formula  space group  lab value  theory  remark  average volume per atom [Å³ per atom]
Mn3P  Cmcm  Mn3P (I-4): volume 12.13 Å³/atom (diffraction)  r²SCAN  not the ground state  13.0
Cu2MoO5  C2/m  -  r²SCAN  -  13.3
GaO  Imm2  -  PET-OMAD-S (machine-learned potential)  -  15.4
GaAl4PAs4  Cm  -  PET-OMAD-S (machine-learned potential)  -  22.3
Cu3Nb2O8  P-1  -  GGA-PBEsol  not the ground state  11.4
Ba4Sr4SiGe3  P-43m  -  GGA-PBEsol  -  39.0
TiPtSi2  Pmn21  -  PET-OMat-S (machine-learned potential)  -  14.5
Hf2ZrTiPt4S16  C2/m  -  HSE06+D3  -  20.5
La3Ru2Cu4  C2/m  -  MACE-MPA-0 (machine-learned potential)  -  20.8
AuSn4Sb  C2/c  -  PET-OMAD-S (machine-learned potential)  -  25.7
HfPdGe  Pnma  -  PET-OMat-S+D3(BJ) (machine-learned potential)  -  16.5
Mg2Cd3S4Se  R3m  -  r²SCAN  -  25.0
TaN  P63/mmc  volume 9.89 Å³/atom (diffraction)  GGA-PBEsol  -  10.4
hexagonal La2O3  -  La2O3 (Ia-3): volume 18.62 Å³/atom (diffraction)  GGA-PBEsol  -  16.0
Y6MgZn3Ga2  Cm  -  r²SCAN  -  23.3
Ag3Ga2AlSeS5  P1  -  r²SCAN  -  21.9
Lu2V3O8  C2/m  -  SevenNet-0 (machine-learned potential)  -  12.1
Si8Ge5CSn2  Pm  -  GGA-PBEsol  -  21.0
HfTiO4  P2/c  -  r²SCAN  doubtful: the cells may differ in a second way, such as a distortion that only some of them made, so their differences needn't come from the stated change  11.1
LaLu7Si8O28  P1  -  r²SCAN  -  11.9
Sr2PbZr3F18  Immm  -  GGA-PBEsol  -  21.7
Li4CaBi2  C2/m  -  GGA-PBEsol  -  22.7
K2PdH3Br  Amm2  -  PET-OMat-S (machine-learned potential)  -  20.1
Sb2STe2  R-3m  -  rVV10  -  31.0